Calculated properties

| Formula | Space group | System | Functional | Remark | Result | experimental value |
|---|---|---|---|---|---|---|
| orthorhombic KNaTe (001) surface | Pnma | film thickness 14.1 Å | PBE+D4 | doubtful: it includes the strain energy of another functional's geometry | surface energy γ 0.34 J/m^2 | - |
| MgZn4Te5 | R3m | (11-20) surface, 4.3 Å film | DFT-PBEsol | - | surface energy γ 0.27 J/m^2 | - |
| MnO | - | (001) film, about 11 Å thick, with Cu for the outermost Mn | DFT (LDA) | - | electron work function 4.89 eV | - |
| cubic CoTi | Pm$\bar{3}$m | - | DFT (LDA) | doubtful | E$_{form}$ -0.39 eV/atom | formation enthalpy -82.6 kJ/mol, or -0.428 eV/atom (298 K, direct synthesis calorimetry) |
| hexagonal Re$_2$C | P6$_3$/mmc | - | PBEsol+SOC | - | DOS within ~0.2 eV of E$_F$ 0.248 states/eV per atom | - |
| monoclinic CdHgTe$_2$ | Cm | - | WC | doubtful: it includes the strain energy of another functional's geometry | E$_{form}$ -0.26 eV/atom | - |
| monoclinic Te$_8$S (100) surface | C2 | film thickness 7.4 Å | HSE06@PBE | - | calculated smallest direct gap 1.299 eV | - |
| LiPt2S3 | R-3m | - | AM05 | - | calculated width of the largest electronic gap close to E$_F$ 0.807 eV; calculated electronic gap between occupied and empty levels 0.807 eV | - |
| δ-TiH2 | Fm-3m | (111) surface, 10.2 Å film | DFT-PBEsol | - | electron work function 4.26 eV | - |
| trigonal CoNi$_2$Si$_6$ | P$\bar{3}$m1 | Au$_\text{Co}$, 1 out of 4 | DFT-PBE | - | lattice constant a 3.851 Å; cell length c 9.514 Å; average distance from the dopant site to its 8 nearest neighbors 2.519 Å; change in average atomic volume 3.614 % | - |
| Zr3GeO8 | I-42m | Y substituting for Zr (8-fold site), 1 in 6 | r2SCANh | doubtful | total magnetic moment per cell 0.250 Bohr magnetons; maximum atom-resolved spin moment 0.035 Bohr magnetons | - |
| monoclinic MgZnI$_4$ | P2/m | - | rev-vdW-DF2 | - | mass density 4.998 g/cm³; mean distance to the closest neighbouring atom 2.881 Å; average distance d$_{avg}$ from Mg to the 6 nearest atoms 2.913 Å; average distance d$_{avg}$ from Zn to the 6 nearest atoms 2.872 Å | - |
| monoclinic HfZrN$_2$ | Pm | C$_\text{N}$ (site 2 of 6), 8.33% C doping | DFT-r2SCAN | - | DOS within ~0.4 eV of E$_F$ 0.291 states/eV per atom | - |
| hexagonal SrAlSi | P$\bar{6}$m2 | - | DFT-r2SCAN | - | V/N 24.9 Å³/atom | - |
| CuScAsCl | R3m | sheet, 2 layers | DFT (LDA) | - | DOS within ~0.2 eV of E$_F$ 0.900 states/eV per atom; maximum atom-resolved spin moment 0.000 Bohr magnetons | - |
| anti-CdI2-type dititanium oxide | - | - | MACE-MPA-0 (machine-learned potential) | - | V/N 12.2 Å³/atom | - |